| Formula | Symmetry | System | Method | Mean atomic volume [Å³ per atom] | observed |
|---|---|---|---|---|---|
| Ge2Sb4Se3Te5 | R3m | +1.5% biaxial strain in the (0001) plane | rev-vdW-DF2 | 29.5 | - |
| α-calcium difluoride | - | +1% biaxial strain in the (111) plane | PET-MAD-S 1.6 (machine-learned potential) | 13.6 | unstrained CaF2 (Fm-3m): volume 13.59 Å³/atom (diffraction) |
| anatase-type zirconium(IV) oxide | I4₁/amd | -2.25% uniaxial strain along [001] | MACE-MPA-0 (machine-learned potential) | 14.9 | unstrained ZrO2 (P21/c): volume 11.73 Å³/atom (298 K, diffraction) |
| Co₃TlO₄ | I4/m | - | PBE+U | 13.4 | - |